Simulation summary

Cd2ZnSeTe2 (P3m1), +1.5% biaxial strain in the (0001) plane / PBE / hole effective mass mh* harmonically averaged over directions 0.175 m0 / strain energy per atom 3.103 meV/atom / mean in-plane normal stress in the tension-positive convention 1.054 GPa
SnSi5C6 (C2), at 5 GPa / LDA / hole effective mass mh* harmonically averaged over directions 0.546 m0
CoPt2Ni (Cmmm), +1.5% biaxial strain in the (100) plane / PBEsol (remark: not the ground state) / distance from Pt to its farthest first-shell neighbor 2.724 Å / relative change in the (100) interplanar spacing -1.067 %
Ga3AlAs4 (P3m1), +0.75% uniaxial strain along [0001] / MACE-MPA-0+D3(BJ) (machine-learned potential) (remark: without LO-TO splitting) / highest optical phonon frequency at Γ 343 cm^-1
fcc Au / WC / average volume per atom 17 A^3/atom; vs measured: volume = 16.96 Å³/atom (diffraction)
Al7As3PSb3 (P1), on the lattice of Ga7As3PSb3 / PBE / mean distance to the closest neighbouring atom 2.500 Å / mean distance between the aluminum site and the 4 closest atoms 2.562 Å
h-BN (P6_3/mmc), +1.2% biaxial strain in the (0001) plane / LDA / average electron effective mass 0.51 m0
BiSbTe3 (Immm) / SevenNet-l3i5 (machine-learned potential) / E_f -0.1 eV per atom
Sr2HfFeO6 (Fm-3m), +0.8% biaxial strain in the (001) plane / AM05 / net magnetic moment μ 0.2 μB/atom
Mg5ZnO6 (C2/m) / PBEsol / wavenumber of the lowest-lying optical phonon at the Brillouin zone centre (negative if imaginary) 138.9 cm^-1 / mean electronic dielectric constant ε∞ 3.444 / orientationally averaged refractive index in the long-wavelength limit 1.856
CdZnSSe (P3m1), -2.25% biaxial strain in the (0001) plane / Stillinger-Weber (force field) / wavenumber of the lowest-lying optical phonon at the Brillouin zone centre (negative if imaginary) 93.98 cm^-1
cubic perovskite SrZrO3 / PBEsol / average electron effective mass 0.49 m0
α-cristobalite SiO2, +3.6% biaxial strain in the (001) plane / revPBE+D3(BJ) / average volume per atom 14 A^3/atom; vs measured: unstrained SiO2 (P41212): volume = 14.36 Å³/atom (301 K, diffraction)
tetragonal Mo2B (I4/mcm), +2% biaxial strain in the (001) plane / optB88-vdW / average DOS within approximately ±0.2 eV of the Fermi level 0.786 states/eV per atom
InGa5N6 (Cm), +3% biaxial strain in the (001) plane / PBEsol / calculated smallest valence-to-conduction band gap at the same k-point 0.992 eV
Ti2Pt2GeSi (R3m), +2% biaxial strain in the (11-20) plane / PBE0 / calculated band gap Eg 2.1 eV